Computed values

PBEsol gives AlMo (space group C2/m) an incompressibility of 181 GPa.
DD-r2SCANH predicts that LaLuAl2O6 (space group P4/mmm) has a calculated band gap of 5.42 eV.
TASK gives CaAg2SnSe4 (space group I-42m) a calculated minimum direct band gap of 1.646 eV.
LDA gives BaZrTi2O7 (space group C2) an electron effective mass of 2.08 m0.
r²SCAN predicts that ordered Rb2Al2.5In0.5 (space group Imm2) ((001) in-plane biaxial strain of -1%) has an a of 6.346 angstrom, a cell parameter along the b axis of 15.72 angstrom, a lattice constant c of 6.543 angstrom, a density ρ of 3.010 g/cm3, an avg. NN distance rNN of 3.036 angstrom and a minimum distance from In to its nearest neighbors of 2.726 angstrom.
PBEsol+DMFT gives V2InN (space group R3m) a largest lasting magnetic moment of any d shell in the paramagnetic regime of 0.316 μB, a largest unscreened (instantaneous) d-shell local moment of 1.885 μB and a quasi-particle mass in units of the bare band mass of 1.369.
r2SCAN+rVV10 predicts that CSe2 (space group Pa-3) has a ΔEf of 1.59 eV/atom.
TM gives V2FeNi5 (space group Cmmm) an average DOS within approximately ±0.2 eV of the Fermi level of 0.767 states/eV per atom, a spin polarization ratio near the Fermi energy of -42.38 % and a maximum spin magnetic moment on a single atom of 1.977 μB.
r²SCAN predicts that Mo2IrNiSi2 (space group F-43m) (under 2 GPa pressure) has an average DOS within approximately ±0.4 eV of the Fermi level of 0.906 states/eV per atom.
PET-OMAD-S (machine-learned potential) predicts that Ba3Mg2Cu2As4 (space group P-3m1) ([11-20] axis strained uniaxially by -1%) has a V/N of 25.1 Å^3/atom.
PBEsol gives Pb3Cd2S5 (space group I4/mmm) ((100) in-plane biaxial strain of -0.75%) a calculated minimum direct band gap of 0.488 eV.
vdW-DF3-opt2 gives C8H5FN4 (space group P-1) (under 3 GPa pressure) a V/N of 8.6 Å^3/atom.
vdW-DF-C09 gives HfAlGe (space group Cmcm) ((001) in-plane biaxial strain of +0.75%) a calculated band gap of 0.00 eV.
SevenNet-0 (machine-learned potential) predicts that FeCo2Si (space group P4/mmm) (remark: doubtful: it relaxed to a cell whose proportions differ from the given one's by over 8%) has a min. optical phonon freq. at Γ (imag. as negative) of 148.6 1/cm.
LDA (VWN) predicts that Ir3Si2 (space group P-3m1) has a calculated band gap of 0.00 eV.
LAK predicts that ZnCdH4F8 (space group F222) (remark: doubtful: it includes the strain energy of another functional's geometry) has a ΔEf of -2.10 eV/atom.
PBEsol gives Fe3AlGe2 (space group P6/mmm) (no spin) an average DOS within approximately ±0.4 eV of the Fermi level of 1.563 states/eV per atom and an energy relative to the ferromagnetically initialized state of 230.3 meV per Fe atom.
PBEsol predicts that Ta8Si (space group I4/mmm) has a ΔEf of -0.09 eV/atom.
PBEsol predicts that Co2Pb3 (space group P-3m1) has a net spin moment of 0.06 μ_B/atom.
LAK predicts that Bi2Ir2O7 (space group Fd-3m) has a V/N of 13.1 Å^3/atom.
rev-vdW-DF2 predicts that Sb4S3 (space group R-3m) has a ΔEf of -0.23 eV/atom.
HSE06 gives Pd2Al (space group P63/mmc) a calculated band gap of 0.00 eV.
PBEsol predicts that MgCd4Zn3S8 (space group P3m1) (-0.8% uniaxial strain along [0001]) has an electron effective mass of 0.15 m0.
GW (G0W0 from PBE) predicts that ordered GeS0.25Se0.75 (space group Pm) ([010] axis strained uniaxially by -1%) has a calculated band gap of 1.20 eV. When GeS0.25Se0.75 (alloy, Pnma) is measured, the band gap is 1.27 eV (nanostructure, diffuse reflectance).
PBEsol gives Ta2TiO6 (space group Cm) a calculated band gap of 0.00 eV.
PBEsol gives TiIn2AlO6 (space group R3) ((0001) in-plane biaxial strain of -2%) an average DOS within approximately ±0.2 eV of the Fermi level of 0.435 states/eV per atom, a spin polarization ratio near the Fermi energy of 85.74 %, a maximum spin magnetic moment on a single atom of 0.592 μB, a strain-induced change in total energy of 10.18 meV/atom and a mean biaxial stress (tension positive) of -7.162 GPa.
rev-vdW-DF2 gives C14H8O2 (space group P21/c) (under 1.5 GPa pressure) (remark: doubtful) a hole effective mass (harmonic mean over directions) of 5.124 m0.
r²SCAN gives Mo3RuCN (space group Imm2) (-0.5% uniaxial strain along [100]) a first-shell Ru bond distance (max.) of 2.154 angstrom and a mean transverse strain ε_trans of 0.146 %.
r2SCAN+rVV10 gives Sr2Au4AgSn3 (space group P-4m2) an average DOS within approximately ±0.2 eV of the Fermi level of 0.339 states/eV per atom.
r²SCAN gives La5Ga2Sn (space group I4/mcm) a V/N of 31.1 Å^3/atom.
CHGNet 0.3.0 (machine-learned potential) gives TlNiAlF6 (space group P312) (remark: without LO-TO splitting) a highest Γ-point phonon frequency of 490 1/cm.
PBEsol gives RbLi2LaCl6 (space group R-3) a V/N of 30.0 Å^3/atom.